Calculations on Sc$_{3}$GaSi$_{2}$ (Immm, #71) with r2SCAN+D3(BJ)-ATM yield a density of states within about 0.4 eV of the Fermi level of 0.487 states/eV per atom.

With PET-OMat-S (machine-learned potential), we obtain for BaSrPI (R3m, #160) a volume of 38.2 Å³/atom.

Calculations on Li$_{7}$P (Fm$\bar{3}$m, #225) with HSE12 yield a calculated band gap of 0.00 eV.

With DFT (r2SCAN), we obtain for SrSi$_{2}$ (P6$_{3}$/mmc, #194) a phonon-limited resistivity at 300 K of 23.8 μΩ cm.

Calculations on MgAgGaSe$_{3}$ (Cm, #8) with hybrid DFT (HSE06) yield a volume of 25.6 Å³/atom.

With DFT (r2SCAN), we obtain for CdTlAs$_{3}$O$_{6}$ (R3, #146) a lowest optical phonon at the zone centre (negative if imaginary) of 39.64 cm⁻¹, a mean electronic relative permittivity of 3.660, a long-wavelength refractive index (mean over directions) of 1.913 and a birefringence (extraordinary less ordinary index) of 0.032.

With DFT (r2SCAN), we obtain for InGa2AsSb2 (P3m1) (-3% biaxial strain in the (10-10) plane) a density of states within about 0.2 eV of the Fermi level of 0.042 states/eV per atom, an energy relative to the unstrained cell of 17.85 meV/atom and a mean in-plane stress, positive in tension of -3.425 GPa.

Calculations on Sc$_{2}$GeSe (R$\bar{3}$m, #166) with DFT (r2SCAN) yield a phonon-limited resistivity at 300 K of 25.3 μΩ cm.

With BEEF-vdW, we obtain for NbPt$_{3}$ (Pm$\bar{3}$m, #221) a lowest optical phonon at the zone centre (negative if imaginary) of 98.29 cm⁻¹.

With DFT-PBEsol, we obtain for wurtzite BeTe (P63mc) (+1.5% biaxial strain in the (11-20) plane, other dimensions held) a calculated smallest direct gap of 2.682 eV. Experiment gives unstrained BeTe (zinc blende, F-43m) a smallest direct gap of 4.1 eV (300 K, optical reflection).

With DFT (LDA), we obtain for hcp Co (P6$_{3}$/mmc, #194) a density of states within about 0.2 eV of the Fermi level of 0.820 states/eV per atom, a spin polarisation near the Fermi level of -63.57 % and a largest spin moment on one atom of 1.606 μB. In the lab, it shows an ordered moment of 1.71 μB (powder, for Co).

Calculations on Ir$_{2}$CuNi (I$\bar{4}$m2, #119) with PET-OMat-S (machine-learned potential) yield a formation energy of 0.06 eV/atom.